Compound, Space group, System, Functional, Remark, Theoretical smallest direct gap [eV], experiment
Cd3 Hg1 Te4, "Cm, monoclinic", -1% biaxial strain in the (100) plane, DFT (PBEsol), -, 0.224, "Cd0.75Hg0.25Te (alloy, F-43m): optical gap 1.15 eV (film, electrodeposited as x = 0.72, annealed at 300 C with Hg loss, optical absorption)"
Al2 As1 Sb1, "P3m1, trigonal", -, GW (G0W0@PBE), -, 0.963, -
PbFCl-type zirconium oxide sulfide, -, "-3.6% biaxial strain in the (110) plane, other dimensions held", HSE06 hybrid DFT, -, 1.409, -
Ag5 Br4 F1, "I4/mmm, tetragonal", -, GFN1-xTB (tight binding), -, 1.777, -
Al2 La1 O6 Y1, "R32, rhombohedral", -, revPBE, -, 4.661, -
4H-zinc monosulfide, -, started as P63mc (form 2), mBJ, -, 3.773, band gap 3.85 eV (4H)
Mo1 S4 W1, "P3̄m1, trigonal", -, HSE06@PBE, -, 2.197, "Mo1 S4 W1 (alloy, P63/mmc): smallest direct gap 1.92 eV (80 K, reflectance)"
O9 Sn1 Sr3 Ti2, "P4/mmm, tetragonal", -, DFT (PBE), -, 2.292, -
O6 Sc1 Sn2 Ta1, "Pmm2, orthorhombic", -, DFT (PBEsol), -, 2.099, -
Al1 B1 N2, "P6̄m2, hexagonal", at 4 GPa, rVV10, -, 2.138, -
In2AlGaO6, R3, +2.4% biaxial strain in the (0001) plane, r²SCAN0, -, 4.814, -
Pb2LaNbO6, C2/m, -, HSE06@PBE, -, 3.197, -
Cd1 Te2 Zn1, "P3m1, trigonal", +0.8% uniaxial strain along [1-100], HSE06@PBE, -, 1.537, -
Ga3 In1 Te4, "P3m1, trigonal", -, PBE+D3(BJ), -, 0.247, -
Al2 Ga2 In1 P5, "Imm2, orthorhombic", -, HSE06 hybrid DFT, -, 2.251, -
Ge3 Si1, "R3m, rhombohedral", +1.2% biaxial strain in the (11-20) plane, GFN1-xTB (tight binding), doubtful: the gap is so narrow that the bands may be crossed or inverted, 0.378, -